crystal & space group & case & experimental value & theory & result \\
\hline
scandium cobalt carbide (Sc3CoC4) & Immm & (001) facet & - & r2SCAN meta-GGA & work function 1.99 eV \\
magnesium tantalum nitride (Mg5Ta3N8) & R-3m & - & - & derived from a Pourbaix diagram (r²SCAN, with tabulated energies of ions and oxides) & largest driving force per N atom to decompose in water at pH 1 from −0.5 to 0 V 3.394 eV \\
ordered CuGaSe1.5S0.5 & C2 & - & CuGaSe1.5S0.5 (alloy, I-42d): optical gap 1.67 eV (absorption) & HSE06 hybrid DFT & calculated least direct gap 1.54 eV \\
vacancy-ordered double perovskite cesium tellurium bromide & - & - & optical gap 2.68 eV (powder, UV-visible absorption) & HSE06 hybrid DFT & calculated band gap 2.51 eV \\
zinc-blende CdS & F-43m & (211) surface & - & r2SCAN meta-GGA & surface energy 0.63 J/m2 \\
Gd5Pb3 intermetallic & P6_3/mcm & - & - & r2SCAN meta-GGA & formation energy -0.70 eV/atom \\
AlCuTeS & I2_12_12_1 & - & - & r2SCAN meta-GGA & density 4.59 g/cm³; cohesive energy 3.80 eV/atom \\
potassium hexafluoroarsenate & R-3 & - & volume 14.17 Å³/atom (291 K, diffraction) & r2SCAN meta-GGA & volume 13.8 Å³/atom \\
magnesium cadmium sulfide (MgCd2S3) & Cmc2_1 & - & - & HSE06 hybrid DFT & calculated band gap 2.94 eV \\
zincochromite (zinc chromite) & - & - & bulk modulus 183.1 GPa (spinel) & a learned potential, Reuss's bound at 300 K, on a structure that the potential relaxed and DFT didn't & Reuss bulk modulus at 300 K by a learned potential 196.7 GPa \\
strontium cobalt arsenide (SrCo4As12) & Im-3 & - & - & revTPSS & density 7.17 g/cm³; states at Fermi level 0.56 per eV per atom \\
Cr5Ga intermetallic & Cmmm & - & - & the RPA on formation and cohesion (on r²SCAN's orbitals) & cohesive energy by the RPA 3.50 eV per atom; formation energy by the RPA -0.021 eV per atom \\
tetragonal zinc orthotitanate & - & - & Zn2TiO4 (alloy, Fd-3m): linear thermal expansion coefficient 11.7 10⁻⁶/K (293 to 1298 K, high-temperature powder XRD) & r2SCAN meta-GGA & mean linear thermal expansion at 300 K in the full quasi-harmonic approximation by r2SCAN 8.9 10⁻⁶/K; share of the positive part of the expansion at 300 K that modes with a negative Grüneisen parameter cancel, by r2SCAN 0.00 % \\
vanadium gallium carbide (V3GaC2) & P6_3/mmc & - & - & derived from the RPA on formation and cohesion (on r²SCAN's orbitals) & heat of formation per weight by the RPA 1.321 kJ/g \\
GeAs2Te4 & R-3m & - & - & r²SCAN+rVV10 & bulk modulus 37 GPa \\
BaAl2O(BO3)2 & R32 & - & - & diffusion Monte Carlo on cohesion (with LDA's fixed nodes) & cohesive energy by diffusion Monte Carlo 6.49 eV per atom \\